HSE06+D3 run on monoclinic HfZrS₂Se₂ (Cm), +1% axial strain in the [010] direction finished: theoretical min. direct gap = 1.415 eV, E_strain = 0.859 meV/atom, uniaxial stress (tension positive) = 1.205 GPa
HSE06 run on triclinic InPSTe₃ (P1) finished: theoretical band gap = 1.25 eV
PBEsol run on tetragonal ordered Sc₀.₅Al₀.₅N (P4/mmm), (001) in-plane biaxial strain of +3.6% finished: lowest q = 0 optical phonon frequency ν_opt (minus sign if imaginary) = -154.1 cm⁻¹
PBEsol run on rhombohedral RaSrBr₄ (R3̄m), (0001) biaxial strain, ε_∥ = +3%, ε_⊥ = 0 finished: ε(0) = 11.2
r2SCAN run on hexagonal CaYPt₄Ga₂ (P6̄m2) finished: theoretical band gap = 0.00 eV
optPBE-vdW run on monoclinic In₂PbGeTe₂ (Cm) finished: atomic volume = 36.8 Å3/atom
PET-OMAD-S (machine-learned potential) run on tetragonal Ir₄Pd₂In₅Ga (I4/mmm) finished: B_0 = 167 GPa
TM run on rhombohedral Cs₃Cu₃As₂ (R3̄m) finished: atomic volume = 28.6 Å3/atom
PBEsol run on NbZn2Ag (P4/mmm), on the lattice of NbAu2Ag finished: ρ_0λ within the basal plane = 10.62 10⁻¹⁶ Ω m², c-axis resistivity–mean free path product = 15.95 10⁻¹⁶ Ω m²
LDA run on monoclinic InAl₂SeS₂ (C2/m) (remark: doubtful) finished: effective mass of electrons = 0.35 m_e
PET-MAD-S 1.6 (machine-learned potential) run on orthorhombic TaV₅Pd₄ (Cmmm) finished: B_0 = 168 GPa
WC run on hexagonal ZrNi₂Sn (P6₃/mmc) finished: atomic volume = 15.6 Å3/atom [expt.: ZrNi2Sn (Fm-3m): volume 15.38 Å³/atom (diffraction)]
evGW0@PBEsol run on HfS2 (R-3m), at 1 GPa finished: theoretical min. direct gap = 3.171 eV
PET-OMat-S (machine-learned potential) run on rhombohedral Sr₂AsCl (R3̄m) finished: formation energy from the elements = -1.75 eV atom⁻¹
SCAN run on tetragonal ordered W₀.₅Mo₀.₅Ru (P4/mmm) finished: density of states within about 0.2 eV of the Fermi energy = 0.931 states/eV per atom, mean magnitude of the group velocity on the Fermi surface = 5.600 10⁵ m/s
r2SCAN run on Mg4RhAg (P4/mmm), at 1.5 GPa finished: atomic volume = 17.6 Å3/atom
HSE06 run on hexagonal Hf₂ZrNbN₄ (P6̄m2) finished: atomic volume = 11.3 Å3/atom
v2-sregTM run on HgCd2Sn2Te5 (Imm2), on the lattice of HgPb2Sn2Te5 finished: theoretical band gap = 0.00 eV
LDA run on Sc2SbTe (P4/mmm) finished: atomic volume = 23.6 Å3/atom
PET-MAD-S 1.6 (machine-learned potential) run on rhombohedral In₂SiS (R3̄m) finished: lowest q = 0 optical phonon frequency ν_opt (minus sign if imaginary) = 33.40 cm⁻¹
GW (G0W0@r²SCAN) run on SeO2 (P42/mbc), +0.75% shear strain between [110] and [001] finished: theoretical min. direct gap = 5.831 eV
r²SCAN+D3(BJ) run on triclinic ZrTiS₄Br₃Cl (P1) finished: ρ = 3.649 g/cc, mean distance to the closest neighbouring atom = 2.365 angstrom, lattice parameter along the a axis = 6.584 angstrom, b-axis lattice constant = 6.689 angstrom, c lattice constant = 7.076 angstrom, mean bond length at the Zr site for 8-fold coordination = 2.656 angstrom
LDA run on orthorhombic GaAl₂P₃ (Immm), in the unit cell of GaAl₂As₃ finished: density of states within about 0.2 eV of the Fermi energy = 0.511 states/eV per atom
PBE0-1/3 run on orthorhombic Y₂BiSbO₈ (Cmmm) finished: theoretical band gap = 3.33 eV